First-principles data

| crystal | space group | functional | mean atomic volume [A^3/atom] | measured |
|---|---|---|---|---|
| indium gallium phosphide (InGaP$_2$) | Cm, #8 | revPBE+D3(BJ) | 22.5 | - |
| GeBi$_2$Te$_4$ | R3m, #160 | rev-vdW-DF2 | 32.6 | GeBi2Te4 (R-3m): volume = 29.61 Å³/atom (diffraction) |